BEEF-vdW predicts that AgAsCa2 (No. 225) has a Voigt–Reuss–Hill shear modulus of 24.29 GPa, a Hill-averaged Young's modulus of 60.65 GPa, a C11 of 89.58 GPa, a C12 of 15.54 GPa, a C44 of 18.20 GPa and a VRH Poisson's ratio of 0.249.

HSE06 hybrid DFT gives Ge2In2Te7 (No. 227) a formation energy per atom of 0.17 eV per atom.

HSE06 hybrid DFT predicts that AuNi4 (No. 12) has a net magnetic moment μ of 0.73 μB per atom.

PET-MAD-S 1.6 (machine-learned potential) gives ordered Mg0.5Hg0.5Te (No. 156) a mean atomic volume of 34.7 Å³/atom.

mTASK predicts that S2TeZn3 (No. 24) (under biaxial strain of +3% in the (001) plane, other dimensions fixed) has a theoretical E_gap of 2.13 eV.

HISS predicts that IrZn6 (No. 225) has a theoretical E_gap of 0.00 eV.

PET-OMat-S (machine-learned potential) predicts that Mo4Ni3 (No. 191) has a mean atomic volume of 13.5 Å³/atom.

OFR2 predicts that Ge2HfMoNb2 (No. 107) has a DOS near E_F (about ±0.2 eV) of 0.643 states/eV per atom.

When unstrained InP (F-43m) is measured, the volume is 25.03 Å³/atom (diffraction). DFT (PBEsol) gives wurtzite InP (No. 186) (uniaxial strain ∥ [11-20]: -2.4%) a mean atomic volume of 25.1 Å³/atom.

r2SCAN meta-GGA gives BaO6Ta2 (No. 12) a minimum optical phonon frequency ω_min at the Γ point (imaginary modes negative) of 79.54 cm^-1, a lattice thermal conductivity (κ_xx + κ_yy + κ_zz)/3 at room temperature of 4.910 W/m·K and a direction-averaged lattice contribution to the thermal conductivity at room temperature with every element isotopically pure of 4.919 W/m·K.

DD-RSH-CAM predicts that BiRbS2 (No. 160) has a theoretical direct band gap of 2.571 eV.

EAM (force field) predicts that Ni3Pb (No. 194) (remark: doubtful: it relaxed to a cell whose proportions differ from the given one's by over 8%) has a mean atomic volume of 16.6 Å³/atom.

DFT-LDA predicts that HgMg2Te4Zn (No. 25) (under biaxial strain of +1.6% in the (100) plane, other dimensions fixed) has a theoretical direct band gap of 0.844 eV.

PET-OMat-S (machine-learned potential) predicts that Ba2LaS3 (No. 164) (remark: without LO-TO splitting) has a highest Γ-point phonon frequency of 223 cm^-1.

DFT (PBEsol) predicts that RbTlTeSe4 (Cm) (on the lattice of KTlTeSe4) has a minimum optical phonon frequency ω_min at the Γ point (imaginary modes negative) of 35.80 cm^-1.

r2SCAN meta-GGA predicts that Ruddlesden–Popper O7Sr3Ti2 (+0.8% isotropic strain within the (001) plane) has an E_strained − E_unstrained of 1.568 meV atom⁻¹ and a mean in-plane stress σ_∥ (positive = tensile) of 2.392 GPa.

DFT-LDA predicts that OPb (No. 62) (P = 1 GPa) has a minimum optical phonon frequency ω_min at the Γ point (imaginary modes negative) of 19.42 cm^-1.

r2SCAN meta-GGA predicts that Ba4SeS2Te (Pmmm) has a direction-averaged hole mass m_h (harmonic mean) of 0.519 m_e, a Γ-point frequency of the computational cell's topmost phonon branch of 195.5 cm^-1 and a formation energy referenced to the Pmmm phases of Ba4Se3Te and Ba4S3Te of 15.59 meV atom⁻¹.

r2SCAN meta-GGA predicts that AsGa3N2 (No. 156) (under biaxial strain of +2% in the (10-10) plane, other dimensions fixed) has a DOS near E_F (about ±0.4 eV) of 0.087 states/eV per atom, an E_strained − E_unstrained of 10.58 meV atom⁻¹ and a mean in-plane stress σ_∥ (positive = tensile) of 5.450 GPa.

HSE06 hybrid DFT gives In3GaP3As (Amm2) (+1% biaxial strain in the (001) plane) a theoretical E_gap of 1.13 eV.

SevenNet-0 (machine-learned potential) gives CSc2Sn (No. 166) a C44 of 29.05 GPa, a VRH Poisson's ratio of 0.325, a polycrystalline P-wave velocity of 5.162 km/s, a transverse sound velocity v_t of the polycrystalline aggregate of 2.631 km/s and a Debye temperature derived from elastic moduli of 332.2 K.

HSE06 hybrid DFT gives ordered NbW0.5Mo0.5 (No. 99) (remark: without LO-TO splitting) a highest Γ-point phonon frequency of 265 cm^-1.

r2SCAN meta-GGA gives Ni2Ge (P63/mmc) (-1% biaxial strain in the (11-20) plane) a mean atomic volume of 11.4 Å³/atom.

HSE06 hybrid DFT gives AgCdNaO4Sn (No. 82) a mean atomic volume of 16.2 Å³/atom.